DFT results

formula	symmetry	case	experiment	functional	remark	result
Li2MnAlH6	Fm-3m	-	-	DFT-r2SCAN	-	calculated minimum direct energy gap 0.83 eV
Al3CrO6	R32	(01-15) surface	-	r²SCAN+U	-	surface energy σ 2.11 J/m^2
Ta3N3SeS2	Pmmn	-	-	B3LYP	-	V/N 30.0 Å³ per atom
MgScSbO5	P-1	-	-	DFT-r2SCAN	-	magnetization M 0.00 μB/atom
Cu3Au-type ZrIr3	-	-	volume 15.29 Å³/atom (diffraction)	DFT-r2SCAN	-	V/N 15.5 Å³ per atom
SbAs (antimony arsenide)	Pbam	-	-	r²SCAN+rVV10	-	magnetization M 0.00 μB/atom
Cu2Zr2O5	P21/c	-	-	DFT-r2SCAN	-	V/N 13.5 Å³ per atom
Ta13Ge2	Pnnm	ISPIN = 1	-	DFT-r2SCAN	-	D_calc 15.62 g/cm3; cohesive energy per atom 7.55 eV per atom; total density of states (TDOS) at EF 0.713 per eV per atom
Nb5VS8	Pmna	-	-	DFT-r2SCAN	-	D_calc 5.21 g/cm3; signed distance to the hull of all other phases (positive above) 34 meV atom⁻¹; cohesive energy per atom 5.62 eV per atom; total density of states (TDOS) at EF 0.18 per eV per atom
Co2TiIn	Fm-3m	-	-	DFT-PBEsol	-	V/N 13.4 Å³ per atom
Al2RhO5	P2_1/c	-	-	DFT-r2SCAN	-	E_form -2.36 eV per atom
AuCrGeTe5	Pm	-	-	r²SCAN+rVV10	-	E_form -0.18 eV per atom
CaMg2Pd	Cmcm	-	-	DFT-r2SCAN	-	E_form -0.48 eV per atom
Ga5BiP4	P1	-	-	r²SCAN+rVV10	-	D_calc 5.37 g/cm3; signed distance to the hull of all other phases (positive above) 37 meV atom⁻¹; cohesive energy per atom 3.56 eV per atom; total density of states (TDOS) at EF 0.09 per eV per atom
LaNi2NO5	P1	-	-	r²SCAN+U	-	E_form -1.68 eV per atom
Zn2FeScO5	C2/m	-	-	r²SCAN+U	-	V/N 11.6 Å³ per atom
Ge3N4 (trigermanium tetranitride)	Cmcm	-	-	DFT-r2SCAN	-	magnetization M 0.00 μB/atom
Fe6RhGaN2	R-3m	double counting: fixed, bands: pbesol, kelvin: 600	-	PBEsol+DMFT at 600 K with a fixed double counting	-	magnetic-ion character at the poorer band edge in DMFT, set to 0 if gapless or if a wide band determines the gap 0.00 %; site-averaged persistent magnetic moment μ_Fe in DMFT 1.57 μB
Mg7MnV2O10	C2/m	-	-	r²SCAN+U	-	max. atomic moment 4.18 μB; spontaneous magnetization 0.00 T; E(lowest non-FM order) − E(FM) -148 meV per magnetic atom
HoOBr	R-3m	-	-	r²SCAN+rVV10	4f moments left out	magnetization M 0.00 μB/atom
SrMoAs2	I-42d	-	-	DFT-HSE06	-	calculated electronic band gap 0.00 eV
Li25MnO13	C2/m	-	-	DFT-HSE06	-	max. atomic moment 3.19 μB; spontaneous magnetization 0.14 T; E(lowest non-FM order) − E(FM) 0.0 meV per magnetic atom
BaGeO3 (barium metagermanate)	P6_3/mmc	-	-	DFT-r2SCAN	-	magnetization M 0.00 μB/atom
CsV3TeSe2	P2_1/m	-	-	r²SCAN+D4	-	modulus of elasticity in shear 14 GPa; Young's modulus 34 GPa
NiSb2Te5	P-1	-	-	r²SCAN+rVV10	-	D_calc 6.51 g/cm3; signed distance to the hull of all other phases (positive above) 25 meV atom⁻¹; cohesive energy per atom 3.02 eV per atom; total density of states (TDOS) at EF 0.25 per eV per atom
Fe3Co5NiGe3	P3m1	-	-	DFT-r2SCAN	-	max. atomic moment 3.14 μB; spontaneous magnetization 1.46 T; magnitude of the spin polarisation P at the Fermi energy 44 %; E(lowest non-FM order) − E(FM) 4 meV per magnetic atom
Hf4Fe4Ge3Si4	I4/mmm	-	-	DFT-r2SCAN	-	E_form -0.55 eV per atom
CaFeIn3O4	R3m	-	-	DFT-r2SCAN	the magnetic order is undecided	magnetization M 0.33 μB/atom
PdRu2O4	Pmn21	-	-	DFT-r2SCAN	-	E_form -0.97 eV per atom
CoPdSb2	P-3m1	-	-	r²SCAN+rVV10	-	magnetization M 0.00 μB/atom
Ba2ZrPoO6	Fm-3m	(111) surface	-	DFT-r2SCAN	perhaps lowered by a distortion	surface energy σ 1.07 J/m^2
ordered Ba0.6Ca0.4O	P4	-	-	DFT-r2SCAN	-	E_form -2.84 eV per atom